DFT results

MnSnO4 [I41md] by derived from a Pourbaix diagram (r2SCAN+U, with tabulated energies of ions and oxides) => largest driving force per Mn atom to decompose in water at pH 0 from 1.23 to 1.8 V 1.04 eV